As measured, CsCl (Pm-3m) has a C44 of 8 GPa (single crystal, 293 K, ultrasonic). According to BLYP, alpha-CsCl (space group Pm-3m, #221) has a single-crystal elastic constant C33 of 29.0 GPa, a single-crystal elastic constant C44 of 2.7 GPa and a single-crystal elastic constant C66 of 2.7 GPa.
At the BLYP level, scheelite-type HfGeO4 shows a single-crystal elastic constant C33 of 262 GPa, a single-crystal elastic constant C44 of 65.4 GPa and a single-crystal elastic constant C66 of 105 GPa.
According to OFR2, theta-CuAl2 (space group I4/mcm, #140) has a single-crystal elastic constant C33 of 211 GPa, a single-crystal elastic constant C44 of 23.8 GPa and a single-crystal elastic constant C66 of 46.1 GPa.
At the vdW-DF2 level, ZrMo2 Laves phase shows a single-crystal elastic constant C33 of 226 GPa, a single-crystal elastic constant C44 of 56.1 GPa and a single-crystal elastic constant C66 of 56.1 GPa.
According to vdW-DF3-opt2, pseudobrookite MgTi2O5 has a single-crystal elastic constant C33 of 253 GPa, a single-crystal elastic constant C44 of 77.6 GPa and a single-crystal elastic constant C66 of 51.5 GPa.
When LiCl (Fm-3m) is measured, the C44 is 24.95 GPa (single crystal, 295 K). According to PBE0, rock salt LiCl (space group Fm-3m, #225) has a single-crystal elastic constant C33 of 56.4 GPa, a single-crystal elastic constant C44 of 26.7 GPa and a single-crystal elastic constant C66 of 26.7 GPa.
In the lab, CuCl (F-43m) shows a C44 of 15.7 GPa (cubic ZnS structure). According to DFT (r2SCAN), gamma-CuCl has a single-crystal elastic constant C33 of 65.0 GPa, a single-crystal elastic constant C44 of 12.0 GPa and a single-crystal elastic constant C66 of 12.0 GPa.
At the BLYP level, half-Heusler ZrCoSb shows a single-crystal elastic constant C33 of 229 GPa, a single-crystal elastic constant C44 of 58.2 GPa and a single-crystal elastic constant C66 of 58.2 GPa.
According to PBE+D3, GdPdBi (space group F-43m) has a single-crystal elastic constant C33 of 137 GPa, a single-crystal elastic constant C44 of 38.9 GPa and a single-crystal elastic constant C66 of 38.9 GPa.
At the rev-vdW-DF2 level, 312 MAX phase Ti3GeC2 shows a single-crystal elastic constant C33 of 336 GPa, a single-crystal elastic constant C44 of 137 GPa and a single-crystal elastic constant C66 of 135 GPa.
In experiments on Y2O3 (Ia-3), the C44 is 74.6 GPa (single crystal, 295 K, Brillouin spectroscopy). According to revPBE+D3, cubic Y2O3 (space group Ia-3, #206) has a single-crystal elastic constant C33 of 209 GPa, a single-crystal elastic constant C44 of 69.2 GPa and a single-crystal elastic constant C66 of 69.2 GPa.
Experiment gives ZnS (F-43m) a C44 of 46.1 GPa (zincblende, 300 K). According to DFT (LDA), zinc-blende ZnS (space group F-43m) has a single-crystal elastic constant C33 of 117 GPa, a single-crystal elastic constant C44 of 52.1 GPa and a single-crystal elastic constant C66 of 52.1 GPa.
According to rVV10, CuSe3Br (space group Pmna) has a single-crystal elastic constant C33 of 57.7 GPa, a single-crystal elastic constant C44 of 13.8 GPa and a single-crystal elastic constant C66 of 8.3 GPa.
At the r2SCAN+D3 level, cubic Hf3N4 shows a single-crystal elastic constant C33 of 431 GPa, a single-crystal elastic constant C44 of 118 GPa and a single-crystal elastic constant C66 of 118 GPa.
At the DFT-PBE level, hexagonal CuH (space group P6_3mc, #186) shows a single-crystal elastic constant C33 of 153 GPa, a single-crystal elastic constant C44 of 34.3 GPa and a single-crystal elastic constant C66 of 32.4 GPa.
As measured, BN (F-43m) has a C44 of 480 GPa. According to revPBE, BN (space group F-43m) has a single-crystal elastic constant C33 of 763 GPa, a single-crystal elastic constant C44 of 431 GPa and a single-crystal elastic constant C66 of 431 GPa.